DFT results

Compound; Symmetry; Case; lab value; Method; Remark; Result
BaCaCu2Ga2; P-3m1, no. 164; -; -; optB88-vdW; -; computed bandgap 0.00 eV
MoNi5; Cmmm; at 4 GPa; -; r²SCAN+SOC; -; average DOS within approximately ±0.2 eV of the Fermi level 0.861 states/eV per atom
B2 CoFe; -; biaxial ε∥ = -1%, (111) plane; -; PBEsol; without LO-TO splitting; highest Γ-point phonon frequency 263 cm-1
AlNbO4; Cmmm; -; -; DD-r²SCANH; -; computed minimum direct band gap 3.648 eV
V5Ru3; Cmmm, no. 65; -; -; r2SCAN; -; "unit-cell parameter a 5.949 Å; b 8.433 Å; lattice constant c 4.214 Å; density 8.765 g cm⁻³; ⟨dNN⟩ 2.569 Å; average distance between Ru and its 8 nearest neighbours 2.583 Å"
Ca3MgCuAg; I4/mmm, no. 139; -; -; BEEF-vdW; -; "average DOS within approximately ±0.4 eV of the Fermi level 0.757 states/eV per atom; ΔE_mix vs. P4/mmm Ca3MgAg2 and P4/mmm Ca3MgCu2 7.025 meV atom⁻¹"
Bi2O2Se (bismuth oxyselenide); I4/mmm, no. 139; -0.5% strain applied along the [100] axis; -; PET-OMat-S (machine-learned potential); -; "energy relative to the unstrained structure 0.211 meV atom⁻¹; σ (uniaxial, tension positive) -0.644 GPa"
HfZrPtSe6; P3m1; -0.5% biaxial strain in the (0001) plane; -; r²SCAN+rVV10; without LO-TO splitting; highest Γ-point phonon frequency 270 cm-1
Ba2CdTe2F2; P-4m2, no. 115; -; -; r2SCAN; without LO-TO splitting; highest Γ-point phonon frequency 254 cm-1
ScPtPdIn; F-43m; -; -; BEEF-vdW; -; "average DOS within approximately ±0.2 eV of the Fermi level 0.504 states/eV per atom; avg. Fermi velocity vF 6.387 10⁵ m/s"
Ge5SSe3Te; R3m, no. 160; 1.5 GPa; -; r2SCAN; -; computed minimum direct band gap 0.586 eV
SrMgCuSi2; I-4m2; on the lattice of SrMgAuSi2; -; r2SCAN; -; (ρλ)_c 23.04 10⁻¹⁶ Ω m²
In3Ga2AlAs6; P-4m2, no. 115; -; -; LDA; -; heat of formation -0.27 eV/atom
InTaO4 (indium tantalate); C2/m, no. 12; -; InTaO4 (P2/c): volume = 11.98 Å³/atom (diffraction); PBEsol; -; average volume per atom 14.2 A^3/atom
MoCrB2; Amm2, no. 38; -; -; PET-OMat-S (machine-learned potential); without LO-TO splitting; highest Γ-point phonon frequency 751 cm-1
Sr2Zn4AlInSi2; C2, no. 5; -; -; PET-MAD-S 1.6 (machine-learned potential); without LO-TO splitting; highest Γ-point phonon frequency 335 cm-1
AgCuZnAl; F-43m; -; -; mBEEF; -; "average DOS within approximately ±0.2 eV of the Fermi level 0.171 states/eV per atom; avg. Fermi velocity vF 15.07 10⁵ m/s"
Al5P2Sb2As; P1, no. 1; -; -; PET-MAD-S 1.6 (machine-learned potential); -; average volume per atom 24.3 A^3/atom
La2InGa; P4/mmm, no. 123; -; -; PBEsol; -; heat of formation -0.54 eV/atom
Cd2SeTe; I-42d, no. 122; 1.5 GPa; -; HSE06; -; computed bandgap 1.50 eV
FeSi-type PdAl; -; strained +0.75% in shear between [110] and [001]; -; MACE-MPA-0 (machine-learned potential); without LO-TO splitting; highest Γ-point phonon frequency 300 cm-1
BAl3Sb4; R3m, no. 160; -; -; r2SCAN; -; frequency of the lowest Γ-point optical mode (negative values denote imaginary frequencies) 44.30 cm-1
CsIBr2 (cesium dibromoiodide); P6_3/mmc, no. 194; -; -; r2SCAN; doubtful; hole effective mass mh* harmonically averaged over directions 2.041 m0
SC16 gallium(III) arsenide; -; -; GaAs (zincblende, F-43m): thermal conductivity = 44 W/(m K) (298 K); r2SCAN; -; "frequency of the lowest Γ-point optical mode (negative values denote imaginary frequencies) 71.41 cm-1; average lattice thermal conductivity at 300 K 14.50 W m⁻¹ K⁻¹; mean κ_lat of the monoisotopic crystal at T = 300 K 14.63 W m⁻¹ K⁻¹"